SOGGA predicts that rhombohedral ordered Cd₀.₂₅Zn₀.₇₅S₀.₇₅Se₀.₂₅ in R3m, no. 160 has a volume of 21 Å³/atom.
r2SCAN predicts that monoclinic Br₆HfNa₂ in C2/m, no. 12 has a volume of 31 Å³/atom.
PBEsol gives tetragonal BiTe₄Tl₃ in I4/mmm, no. 139 a volume of 32 Å³/atom.
PET-OMat-S (machine-learned potential) gives monoclinic Al₂Co₂Cu in Cm, no. 8 a volume of 12 Å³/atom.
r2SCAN predicts that trigonal O₃Rb₂Te in P321, no. 150 ((0001) biaxial strain, ε = -1.5%) has a volume of 23 Å³/atom. As measured, unstrained O3Rb2Te (C2/m) has a volume of 22.73 Å³/atom (diffraction).
PBEsol gives orthorhombic AuO₃Ru in Pmmm, no. 47 a volume of 12 Å³/atom.
r2SCAN+rVV10 predicts that orthorhombic Ba₃OSn in Imma, no. 74 has a volume of 32 Å³/atom. Experimentally, Ba3OSn (Pm-3m) has a volume of 32.34 Å³/atom (diffraction).
PET-OMat-S (machine-learned potential) predicts that orthorhombic Ag₅Pt in Cmmm, no. 65 has a volume of 17 Å³/atom.
optPBE-vdW predicts that CaTlInBr2Cl2 in Cm has a volume of 32 Å³/atom.
r2SCAN predicts that hexagonal Ba₂Mg₂OSb₂ in P6₃/mmc, no. 194 has a volume of 29 Å³/atom.
HSE06 gives Sr3AlO in Pm-3m a volume of 28 Å³/atom.
HSE06 predicts that tetragonal Au₄SbSn in P4/mmm, no. 123 has a volume of 20 Å³/atom.